Simulation summary

DFT-r2SCAN predicts that the (4-1-32) surface of Ba12SrAu7 (R-3) has a surface formation energy of 0.36 J/m2.

DFT-r2SCAN predicts that the (0 1 1) surface of LiNb2O5 (Cmcm) has a surface formation energy of 0.96 J/m2.

DFT (LDA) predicts that the (1 1 2) surface of Hf5N2 (C2/c) has a work function φ of 4.13 eV.

r²SCAN+rVV10 predicts that RhPd5 (P-3m1) has a G of 71 GPa and an elastic modulus (E) of 190 GPa.

DFT-r2SCAN gives CaTa2C3 (P-3m1) a G of 156 GPa and an elastic modulus (E) of 376 GPa.

learned potential, on a structure that it relaxed and DFT didn't predicts that the (010) surface of CaIrO3 (Pnma) (slab: large) has an OH adsorption energy from a machine learning potential (structure relaxed with that potential, not DFT) of 0.27 eV, an OOH adsorption energy from a machine learning potential (structure relaxed with that potential, not DFT) of 3.54 eV and an E_ads(OH) − E_ads(OOH) (MLIP energies, MLIP-relaxed geometry, no DFT relaxation) of -3.264 eV.

r²SCAN+rVV10 gives In2Se3 (P-3m1) an average volume per atom of 25.9 Å3/atom. Experimentally, In2Se3 (R-3m) has a volume of 27.85 Å³/atom (diffraction).

HSEsol gives Mg8Hg7PbSi16As32 (I-4) a magnetization M of 0.00 Bohr magnetons per atom.